- BiNa3O4 in P2/c: DFT-HSE06 calculated min. direct gap 2.73 eV [measured: band gap = 2.61 eV (monoclinic, powder)]
- Ti5Na4O12 in P-3: DFT-HSE06 calculated min. direct gap 4.25 eV
- ScLaGe2O7 in C2: DFT-HSE06 calculated min. direct gap 5.84 eV, density 4.85 g/cm3, E_compound − E_competing phases 2 meV atom⁻¹
- rock-salt SrO in Fm-3m: r2SCANh calculated min. direct gap 4.69 eV, density 5.03 g/cm3, E_compound − E_competing phases -834 meV atom⁻¹ [measured: smallest direct gap = 5.79 eV (NaCl structure, 2 K, at X), density = 5.009 g/cm³ (rock salt, 298 K, X-ray density)]
- HgCu2SiTe3Se in Cm: DFT-HSE06 calculated min. direct gap 0.78 eV, calculated band-gap energy (incl. SOC) 0.55 eV
- CoNiLa2O6 in P21/c: DFT-HSE06 calculated min. direct gap 2.38 eV, density 7.17 g/cm3
- TlSe-type In0.5Ga0.5Se: DFT-HSE06 calculated min. direct gap 0.18 eV
- ilmenite-type magnesium metastannate: DFT-HSE06 calculated min. direct gap 4.73 eV
- ZnCu2SiTe2Se2 in C2: DFT-HSE06 calculated min. direct gap 1.39 eV, calculated band-gap energy (incl. SOC) 1.25 eV
- lithium beryllium silicate in Pc: DFT-HSE06 calculated min. direct gap 8.32 eV
- LuInO3 in P63cm: r2SCANh calculated min. direct gap 3.31 eV, calculated band-gap energy (incl. SOC) 3.13 eV, density 8.335 g/cm3, E_compound − E_competing phases 30 meV atom⁻¹ [measured: density = 8.3 g/cm³]
- AgScSe2 in P-3m1: HSE06+D3 calculated min. direct gap 2.02 eV, calculated band-gap energy (incl. SOC) 1.20 eV, density 6.24 g/cm3, E_compound − E_competing phases -28 meV atom⁻¹ [measured: AgScSe2 (orthorhombic, AgErSe2 type, P212121): density = 5.33 g/cm³ (X-ray density)]